{"compound": "Ag2SCl6", "space_group": "C2/m", "method": "DFT-PBEsol", "effective mass of electrons [m₀]": 0.75}
{"compound": "Ba2Al4Si3Sn", "space_group": "P-4m2, No. 115", "method": "DFT-HSE06", "remark": "without LO-TO splitting", "highest Γ-point phonon frequency [cm⁻¹]": 349}
{"compound": "Cd4ZnS4Se", "space_group": "R3m, No. 160", "method": "r²SCAN+rVV10", "atomic volume [Å^3/atom]": 24.5}
{"compound": "BAlAs2", "space_group": "Pmm2", "method": "DD-RSH-CAM", "calculated band-gap energy [eV]": 0.88}
{"compound": "PbSn2Se3", "space_group": "C2/m", "method": "DFT-r2SCAN", "density [g/cc]": 6.751, "mean NN distance [Å]": 3.007, "Se–neighbour distance averaged over the 6 closest atoms [Å]": 3.035}
{"compound": "GaAl3P2Sb2", "space_group": "Cm, No. 8", "method": "PET-OMat-S (machine-learned potential)", "bulk modulus K [GPa]": 61}
{"compound": "Ga3InAsSb2P", "space_group": "Pm, No. 6", "method": "DFT-r2SCAN", "density [g/cc]": 5.300, "mean NN distance [Å]": 2.489, "lattice parameter along the a axis [Å]": 5.956, "cell parameter along the b axis [Å]": 4.206, "lattice constant c [Å]": 8.422, "∠(a, c) of the conventional cell [°]": 90.14}
{"compound": "MnWO4", "space_group": "P-1", "method": "HISS", "remark": "not the ground state", "net spin moment [μ_B/atom]": 0.83}
{"compound": "MgGeN2", "space_group": "R3m", "system": "-0.5% uniaxial strain along [0001]", "expt.": "MgGeN2 (Pna21): band gap = 4.28 eV (film, optical transmittance)", "method": "DFT-r2SCAN", "calculated band-gap energy [eV]": 0.62}
{"compound": "ScGaAlN3", "space_group": "P3m1, No. 156", "system": "uniaxial [1-100] strain of -0.5%", "method": "M06-SX", "calculated band-gap energy [eV]": 2.85}
{"compound": "AgCuIn2S4", "space_group": "I-4, No. 82", "method": "DFT (LDA)", "remark": "doubtful: it includes the strain energy of another functional's geometry", "formation enthalpy [eV atom⁻¹]": -0.56}
{"compound": "K2WO4", "space_group": "Fd-3m, No. 227", "method": "PET-MAD-S 1.6 (machine-learned potential)", "polycrystalline shear modulus in the Voigt-Reuss-Hill approximation [GPa]": 23.08, "modulus of elasticity (Hill average) [GPa]": 58.96, "C11 [GPa]": 89.54, "C12 [GPa]": 21.40, "C44 [GPa]": 17.70, "νH": 0.277}
{"compound": "Sr2Ge4Sb3As", "space_group": "Cm", "method": "DFT-PBEsol", "atomic volume [Å^3/atom]": 26.4}
{"compound": "InBiSe", "space_group": "P2_1/m, No. 11", "method": "r²SCAN+rVV10", "formation enthalpy [eV atom⁻¹]": -0.38}
{"compound": "Sr2Mg3CdIn2Sn2", "space_group": "C2", "method": "PET-OMAD-S (machine-learned potential)", "atomic volume [Å^3/atom]": 27.0}
{"compound": "Cr7Ge", "space_group": "Pm-3", "system": "+0.5% biaxial strain in the (001) plane", "method": "DFT-PBEsol", "DOS within ~0.2 eV of EF [states/eV per atom]": 0.913, "strain energy per atom [meV atom⁻¹]": 0.998, "average in-plane stress (σxx + σyy)/2 (tensile > 0) [GPa]": 2.669}
{"compound": "Al5Ge", "space_group": "Cmmm, No. 65", "method": "vdW-DF-C09", "DOS within ~0.2 eV of EF [states/eV per atom]": 0.401}
{"compound": "Ce2N2S", "space_group": "P-3m1, No. 164", "method": "WC", "remark": "doubtful", "hole conductivity effective mass (directional harmonic mean) [m₀]": 1.184}
{"compound": "Mg7In", "space_group": "Fm-3m, No. 225", "method": "PBEsol+D3", "atomic volume [Å^3/atom]": 21.7}
{"compound": "Hf3SeS5", "space_group": "R3", "method": "PET-OMat-S+D3(BJ) (machine-learned potential)", "bulk modulus K [GPa]": 38}
{"compound": "Ir3PtAl4", "space_group": "Pmmm", "method": "DFT-PBEsol", "bulk modulus K [GPa]": 234}
{"compound": "SnGe5Se5Te", "space_group": "P3m1, No. 156", "system": "at 1 GPa", "method": "DFT-r2SCAN", "atomic volume [Å^3/atom]": 24.4}
{"compound": "YHf2N3", "space_group": "I4/mmm, No. 139", "method": "DFT-r2SCAN", "formation enthalpy [eV atom⁻¹]": -1.88}
{"compound": "ordered Mg0.5Hg0.5O", "space_group": "R-3m, No. 166", "system": "at 16 GPa", "method": "AM05", "atomic volume [Å^3/atom]": 11.8}